Simulation summary

compound & symmetry & method & result & experiment \\
\hline
FeGdO3 & Pnma & PBE & magnetic moment per atom 0.0 μ_B/atom & saturation moment per atom 0.0098 μB (orthoferrite, in a saturating field, weak ferromagnetic moment of canted antiferromagnet) \\
BaP2N4 & Ima2 & r2SCAN & volumetric mass density 4.55 g/cm³; E_coh 5.04 eV per atom & - \\
WPt3 & P63/mmc & PBE & bulk modulus B 276 GPa & - \\
K2Hg3Sn2S8 & Aea2 & r2SCAN+rVV10 & volume per atom 27 Å^3/atom & volume 27.20 Å³/atom (293 K, diffraction) \\